Simulation summary

With r2SCAN+rVV10, we obtain for Mg2Zn2Cd2SSe5 (P3m1, trigonal) an average volume per atom of 25.0 Å³ per atom.
In experiments on ZnSe (P63mc), the volume is 22.39 Å³/atom (diffraction). Calculations on wurtzite ZnSe (P63mc) with CHGNet 0.3.0 (machine-learned potential) yield an average volume per atom of 23.7 Å³ per atom.